DFT results

Within PBEsol, Be₂Zn₅Se₂Te₅ (R3m) is found to have a formation enthalpy of -0.42 eV atom⁻¹. Experiment gives TiRh (P4/mmm) a volume of 14.95 Å³/atom (diffraction). Within r2SCAN, TiRh (P4/mmm) is found to have an average volume per atom of 14.8 A^3/atom. YTi₃N₄ (P6₃/mmc) was studied in r2SCAN, where its compression modulus equals 254 GPa. Within HSE12s, Cu5Fe (Cmmm) is found to have a theoretical E_gap of 0.00 eV. PbNiC2O6 (R-3m) was studied in optB88-vdW, where its directional harmonic mean hole mass ⟨1/mh*⟩⁻¹ equals 3.167 mₑ and its largest on-site spin moment equals 1.617 Bohr magnetons. Within PBEsol, Hf₂ZrTiO₈ (P-42m) ((001) in-plane biaxial strain of -1%) (remark: without LO-TO splitting) is found to have a highest Γ-point phonon frequency of 739 cm^-1. Within HSE06, Rh₄Ni₂In₂BC (I4/mmm) (remark: doubtful: it includes the strain energy of another functional's geometry) is found to have a formation enthalpy of -0.39 eV atom⁻¹. Within rSCAN, RuPd₃ (Pm-3m) is found to have a DOS within ~0.2 eV of EF of 1.475 states/eV per atom.